cubic BaTiO3 (space group Pm-3m) | GW (G0W0 from LDA) | calculated minimum direct band gap 3.286 eV [expt.: band gap = 3.41 eV (thermal gap from high-temperature equilibrium conductivity (above 600 C), conductivity minimum vs PO2)]
ScPb2NbO6 (space group Amm2), -1% biaxial strain in the (001) plane | BLYP (remark: doubtful) | CBM effective mass 1.03 mₑ
PtNi3GeSi3 (space group Pm), +1.5% biaxial strain in the (010) plane | WC | density of states N(E) averaged over approximately E$_F$ ± 0.2 eV 0.328 states/eV per atom
YAl$_3$O$_6$ (space group R3) | r2SCAN meta-GGA | E$_f$ -3.43 eV/atom
CdZn$_5$Te$_6$ (space group Amm2) | SevenNet-0+D3(BJ) (machine-learned potential) (remark: doubtful: it relaxed to a cell whose proportions differ from the given one's by over 8%) | softest optical mode frequency at q = 0 (negative if unstable) -51.01 cm-1
CdSb-type zinc monoantimonide, +2% uniaxial strain along [100], other dimensions held | r2SCAN meta-GGA | energy relative to the unstrained structure 2.827 meV per atom | stress along the uniaxial loading direction (positive for tension) 1.800 GPa
stibnite (antimony sulfide) (space group Pnma), on the lattice of Sb2Se3 | PBE+D3(BJ) (remark: without LO-TO splitting) | maximum zone-center phonon frequency (no LO-TO splitting) 330 cm-1
LaPtNiSi$_2$ (space group I4mm) | GGA-PBEsol | cell volume per atom 17.0 Å3/atom
CsCu$_2$Cl$_3$ (space group Cmcm), on the lattice of CsCu2Br3 | revPBE+D3(BJ) | calculated minimum direct band gap 1.951 eV
ordered Ba$_{0.5}$Sr$_{0.5}$O (space group R-3m), -1.2% biaxial strain in the (11-20) plane | GGA-PBEsol | energy relative to the unstrained structure 2.882 meV per atom | mean biaxial stress (tension positive) -1.972 GPa
zinc blende ZnS, -0.5% uniaxial strain along [110] | GGA-PBE (remark: without LO-TO splitting) | maximum zone-center phonon frequency (no LO-TO splitting) 263 cm-1 [expt.: unstrained ZnS (F-43m): highest zone-centre phonon = 277 cm⁻¹ (Raman scattering at room temperature)]
BeY3PS4 (space group P-43m), -4.5% biaxial strain in the (001) plane | PBE0@PBE | calculated minimum direct band gap 2.989 eV